DFT results

* Ag2VAlO4 in P-3m1, neutral O interstitial, 32-atom cell: PBE maximum host-atom displacement 0.320 Å
* Sb2Cl3I3 in P31m: PBE+D3(BJ) calculated VBM–CBM gap 2.19 eV
* h-MgO in P63/mmc, (11-20) surface, 8.8 Å film: LDA electron affinity 2.37 eV [experiment: MgO (Fm-3m): electron affinity 1.2 eV]
* Th3Na in #221: r2SCAN N(E) within ~0.4 eV of EF 1.355 states/eV per atom
* ordered Zn0.75Cd0.25Se in #215: PBE0@PBE calculated largest energy gap near the Fermi level 2.518 eV, calculated HOMO-LUMO gap 2.518 eV [experiment: Zn0.75Cd0.25Se (alloy, F-43m): band gap 2.46 eV (film, 15 K, photoluminescence)]
* PdCoFe2 in #123, (110) surface plane, 5.7 Å film: revPBE (remark: doubtful) spin polarization P close to the Fermi level -60.19 %
* VCrP2 in #44: LDA N(E) within ~0.2 eV of EF 0.583 states/eV per atom, avg. Fermi velocity vF 2.997 10⁵ m/s
* InAlBi2 in R-3m, (11-20) surface, 4.3 Å film: LDA electron affinity 4.48 eV
* MoHfCN in #156, neutral Hf antisite on the Mo site (HfMo), 36-atom cell: LDA N(E) within ~0.4 eV of EF 0.404 states/eV per atom
* MoSeTe in #164, 2D sheet, 2 layers: LDA ionization potential 4.36 eV
* Si3Ge3N8 in C2: PBEsol (remark: doubtful) directionally averaged hole effective mass (harmonic mean) 1.350 mₑ
* SrBa2Si6 in #12: PBEsol N(E) within ~0.2 eV of EF 0.289 states/eV per atom, VRH shear modulus G 38.86 GPa, aggregate Young's modulus Y (VRH) 95.06 GPa, Hill-averaged Poisson ratio 0.223, speed of sound (longitudinal, polycrystalline) 5.162 km s⁻¹, shear sound speed (polycrystalline) 3.082 km s⁻¹
* Co2WHfSi2 in #26, (010) surface plane, 21.2 Å film: LDA electron work function 4.07 eV
* Cu6Hg3As4S12 in R3, neutral As vacancy (site 2 of 2), 25-atom cell: PBE (remark: doubtful) net spin magnetic moment per cell 0.080 μB, maximum site-projected spin moment 0.006 μB
* zinc-blende AlP in F-43m, (110) surface, 7.7 Å film: HSE06@PBE ionization potential 6.26 eV
* GeSb2Te4 in #160, 2D sheet, 1 layer: SevenNet-l3i5 (machine-learned potential) (remark: doubtful: it includes the strain energy of another functional's geometry) formation energy per atom -0.11 eV atom⁻¹
* ordered PbHf0.5Ti0.5O3 in #99, neutral O interstitial (O_{i}), 30-atom cell: PBE maximum host-atom displacement 0.749 Å
* FeCo in #166, (10-10) surface plane, 5.7 Å film: PBEsol net spin moment 2.21 μ_B/atom
* BAs in #194, 2D sheet, 1 layer: r2SCAN ionization potential 5.13 eV
* orthorhombic ZrCaO3 in #62, (100) surface plane, 11.6 Å film: PBE calculated VBM–CBM gap 3.94 eV
* Ti3CN2 in #164, neutral C interstitial (C_{i}), 24-atom cell, from the pure elements: MACE-MPA-0 (machine-learned potential) defect formation energy 5.51 eV
* Na2PdC2 in P-3m1, (11-20) surface, 4.5 Å film: r2SCAN electron affinity 1.75 eV
* WNbTe4 in #187, neutral Nb interstitial (Nb_{i}), 24-atom cell, from the pure elements: LDA (remark: doubtful: it includes the strain energy of another functional's geometry) defect formation energy 0.66 eV
* In2PBr in Pmn21: PBEsol calculated VBM–CBM gap 0.83 eV